Calculated properties

compound	space group	case	functional	remark	computed direct gap Eg^dir [eV]	measured
SbTeI	C2/m	-	HSE06, corrected for spin-orbit coupling	-	1.43	-
smithsonite (ZnCO3)	-	-	r2SCANh	-	6.46	-
rhombohedral Bi2Te3	-	-	rVV10	-	0.24	smallest direct gap = 0.18 eV
mixed-valence perovskite AuCsCl3	-	on the r2SCAN+rVV10 structure	DD-r2SCANH with spin-orbit coupling	-	0.97	-
SnCs2P2Se6	P21/c, #14	-	r2SCAN+rVV10, corrected for spin-orbit coupling	-	2.21	band gap = 2.06 eV (monoclinic)
chalcopyrite AgAlS2	I-42d	-	HSE06+D3	-	3.29	band gap = 3.13 eV (chalcopyrite)
Ti2Na2As2O	I4/mmm, #139	-	LAK	-	0.28	-
MnHoO3	P63cm, #185	-	r2SCAN+U	4f levels left out	1.32	optical gap = 1.35 eV (powder, absorption edge)
rock salt NaBr	-	on the r2SCAN+rVV10 structure	QSGW	-	8.28	band gap = 7.7 eV (single crystal)
BaLiB9O15	R-3c, #167	on the r2SCAN structure	G0W0@PBE	-	8.76	-
beta-NaFeO2-type ZnGeN2	-	-	optB86b-vdW	-	1.77	band gap = 3.2 eV (powder, diffuse reflectance at room temperature)
spinel ZnGa2O4	Fd-3m	on the r2SCAN structure	HISS	-	5.70	-
AgPdI3O9	P-1, #2	on the r2SCAN structure	HSE06 with spin-orbit coupling	-	3.31	-
BiRbGeS4	P21/c, #14	on the r2SCAN+rVV10 structure	HSE06 with spin-orbit coupling	-	2.31	-
Ba4Ge3S9Cl2	P63, #173	-	BEEF-vdW	-	2.64	band gap = 2.91 eV (hexagonal)
Li2Mo2O11Se2	Pmn21, #31	on the r2SCAN structure	G0W0@r2SCAN	-	4.68	-
BiTeCl	P63mc, #186	on the r2SCAN+rVV10 structure	HSE06 with spin-orbit coupling	-	0.81	band gap = 0.77 eV (an absorption edge that doping may raise slightly, at 5 K, by infrared transmission, on thin flakes)
chalcopyrite CdSiAs2	I-42d, #122	on the r2SCAN structure	r2SCAN0	-	2.29	band gap = 1.6 eV
InTlP2Se6	P-1, #2	on the r2SCAN+rVV10 structure	G0W0@r2SCAN	-	2.61	-
ZnErCsSe3	Cmcm, #63	on the r2SCAN+rVV10 structure	B3LYP	4f levels left out	3.50	optical gap = 2.56 eV (for the face normal to the 10.9 Å axis, at an unstated temperature, by optical absorption, on a single crystal)
cubic Sc2O3	Ia-3, #206	on the r2SCAN structure	r2SCANh	-	5.38	band gap = 6.0 eV (approximate)
stannite SnCdCu2Se4	-	-	HSE06+D3	-	0.77	band gap = 0.9 eV
Sr(NO3)2	Pa-3	-	r2SCAN+D3	-	4.40	-
P2Se5	P21/c	on the r2SCAN+rVV10 structure	HSE06	-	1.98	-